Calculated properties

ZnSO4 [R-3], nonmagnetic calculation
functional: r²SCAN
formation enthalpy: -1.52 eV per atom
experiment: ZnSO4 (Pnma): formation enthalpy = -978.55 kJ/mol (298 K)

PbMoSe3 [Pma2]
functional: r2SCAN+rVV10
formation enthalpy: -0.68 eV per atom

B2 ScAg [Pm-3m]
functional: GGA-PBE
formation enthalpy: -0.29 eV per atom
experiment: formation enthalpy = -52.5 kJ/mol

K3W4O12 [P4/mmm]
functional: r²SCAN
formation enthalpy: -2.34 eV per atom